Calculated properties

| compound | space group | case | theory | remark | result | expt. |
|---|---|---|---|---|---|---|
| Fe3Co2Ni | Cmmm | -3% uniaxial strain along [100] | GGA-PBEsol | - | total magnetic moment per atom 1.96 μB/atom | - |
| mercuric sulfate | F-43m | - | GGA-PBEsol | doubtful | harmonic average of the effective mass of holes over crystal directions 6.505 m_0 | - |
| Au<sub>2</sub>In<sub>2</sub>SeS<sub>3</sub> | C2 | - | GGA-PBEsol | - | average volume per atom 23.8 Å^3/atom | - |
| KNbH<sub>3</sub> | Pm-3m | - | GGA-PBE | - | unit-cell edge length a 3.984 Å; crystallographic density D<sub>x</sub> 3.546 g cm⁻³; average distance from each atom to its closest neighbor 2.157 Å; minimum first-shell distance around H 1.992 Å; longest H bond length in the first coordination shell 1.992 Å | - |
| TiTaRu<sub>2</sub> | Fm-3m | - | PET-MAD-S 1.6 (machine-learned potential) | - | longitudinal wave speed c<sub>L</sub> in a polycrystal 4.897 km/s; v<sub>t</sub> (polycrystal) 2.685 km/s; θ<sub>D</sub>^el 359.4 K | - |
| Ag<sub>2</sub>CdSiSe<sub>4</sub> | Ama2 | - | GGA-PBE | - | E<sub>f</sub> -0.35 eV per atom | - |
| Al3B4N7 | Cm | at 2 GPa | r2SCAN+rVV10 | - | unit-cell edge length a 7.306 Å; lattice parameter b 6.192 Å; c 7.261 Å; crystallographic density D<sub>x</sub> 2.581 g cm⁻³; average distance from each atom to its closest neighbor 1.516 Å | - |
| HgZnS2 | P3m1 | +2% biaxial strain in the (11-20) plane, other dimensions held | GGA-PBEsol | - | theoretical min. direct gap 0.237 eV | - |
| ZrHf2Nb | Pmm2 | - | GGA-PBEsol | - | density of states N(E) averaged over approximately E<sub>F</sub> ± 0.2 eV 1.209 states/eV per atom; average electron speed at the Fermi level 3.048 10⁵ m/s | - |
| Co<sub>3</sub>Ni | P2/m | - | PET-OMat-S (machine-learned potential) | - | E<sub>f</sub> -0.01 eV per atom | - |
| B2 lithium auride | - | - | PBE+D3(BJ) | - | average volume per atom 14.1 Å^3/atom | - |
| antiperovskite Fe3RhN | Pm-3m | - | GGA-PBE | - | density of states N(E) averaged over approximately E<sub>F</sub> ± 0.2 eV 0.918 states/eV per atom; spin polarisation near the Fermi level -38.09 %; max. atomic spin moment m<sub>s</sub> 2.591 μ_B; intraband plasma frequency ω<sub>p</sub> (isotropic average) 4.458 eV; ρ<sub>0λ</sub> averaged over transport directions 9.088 10⁻¹⁶ Ω m² | - |
| AgW<sub>2</sub>O<sub>6</sub> | Fm-3m | - | PET-OMAD-S (machine-learned potential) | - | longitudinal wave speed c<sub>L</sub> in a polycrystal 6.710 km/s; v<sub>t</sub> (polycrystal) 3.542 km/s; θ<sub>D</sub>^el 505.5 K | - |
| HfTiO4 | P-4m2 | - | GGA-PBEsol | - | E<sub>f</sub> -3.21 eV per atom | HfTiO4 (orthorhombic alpha-PbO2 type, disordered, Pbcn): formation enthalpy = -2034 kJ/mol (powder, 298 K, oxide-melt solution calorimetry with tabulated oxide enthalpies) |
| Al<sub>2</sub>PAs | P-4m2 | at the lattice parameters of Ga<sub>2</sub>PAs | GGA-PBE | - | electron band mass 0.30 m_0 | - |
| TiAgAl | P3m1 | - | GGA-PBE | - | bulk modulus B<sub>0</sub> 100 GPa | - |
| PtSSe | - | sheet | PW91 | doubtful | CBM depth below vacuum 4.54 eV | - |
| CoFePBr | - | nanosheet, at the lattice parameters of MnFePBr | GGA-PBEsol | doubtful | average distance from each atom to its closest neighbor 2.282 Å | - |
| LiAuSb | P4<sub>2</sub>22 | - | PET-OMAD-S (machine-learned potential) | - | average volume per atom 21.9 Å^3/atom | - |
| Sn<sub>2</sub>Ge<sub>2</sub>P<sub>2</sub>IBr | - | nanosheet, strained +0.75% along both in-plane axes | GGA-PBEsol | doubtful: the k-points may have missed a band edge, or a crossing of bands | CBM depth below vacuum 4.32 eV | - |
| alpha-PbO2-type stannic oxide | - | - | r²SCAN | - | average volume per atom 11.9 Å^3/atom | SnO2 (P42/mnm): volume = 11.92 Å³/atom (diffraction) |
| SnSi<sub>3</sub>O<sub>8</sub> | P2/m | sheared by +5.4% between the [010] and [100] axes | GGA-PBEsol | - | theoretical min. direct gap 2.949 eV | - |
| gamma-titanium monohydride | P4<sub>2</sub>/mmc | +1.5% (001) biaxial strain | GGA-PBEsol | - | average volume per atom 9.8 Å^3/atom | - |
| AuGa2 | Fm-3m | - | SevenNet-0 (machine-learned potential) | - | G<sub>VRH</sub> 9.41 GPa; VRH Young's modulus 26.88 GPa; second-order elastic constant C<sub>11</sub> 69.60 GPa; second-order elastic constant C<sub>12</sub> 59.92 GPa; second-order elastic constant C<sub>44</sub> 14.65 GPa; VRH Poisson's ratio 0.429 | - |
| Ni<sub>5</sub>Ga<sub>3</sub> | Cmmm | uniaxial [001] strain of +1% | GGA-PBEsol | - | theoretical bandgap energy 0.00 eV | - |
| Mn<sub>2</sub>IrPd | C2/m | -1% (001) biaxial strain | MACE-MPA-0 (machine-learned potential) | - | E<sub>strain</sub> 2.066 meV/atom; average in-plane stress (σ<sub>xx</sub> + σ<sub>yy</sub>)/2 (tensile > 0) -2.329 GPa | - |
| GeSi5N8 | I-4 | at 12 GPa | LDA | - | average electronic part of the relative permittivity 4.760; n<sub>avg</sub> (long-wavelength limit, mean over directions) 2.182; optical birefringence (extraordinary minus ordinary) -0.002 | - |
| Pb<sub>2</sub>LaNbO<sub>6</sub> | Pmm2 | - | MACE-MPA-0 (machine-learned potential) | - | average volume per atom 18.2 Å^3/atom | - |
| Pb<sub>6</sub>Ge<sub>5</sub>Sn | P3m1 | - | MACE-MPA-0 (machine-learned potential) | doubtful: it relaxed to a cell whose proportions differ from the given one's by over 8%; without LO-TO splitting | maximum zone-center phonon frequency (no LO-TO splitting) 238 cm-1 | - |
| Fe<sub>2</sub>Si<sub>3</sub> | P-4c2 | - | GGA-PBEsol | - | unit-cell edge length a 5.275 Å; c 8.377 Å; crystallographic density D<sub>x</sub> 5.584 g cm⁻³; average distance from each atom to its closest neighbor 2.198 Å; minimum first-shell distance around Si 2.182 Å; longest Si bond length in the first coordination shell 2.422 Å | - |
| NaZn<sub>4</sub>As<sub>3</sub> | P4/mmm | - | GGA-PBEsol | - | E<sub>f</sub> -0.18 eV per atom | - |
| Ga3AlO6 | R3 | -1% biaxial strain in the (0001) plane | PET-OMat-S (machine-learned potential) | - | E<sub>strain</sub> 2.835 meV/atom; average in-plane stress (σ<sub>xx</sub> + σ<sub>yy</sub>)/2 (tensile > 0) -4.668 GPa | - |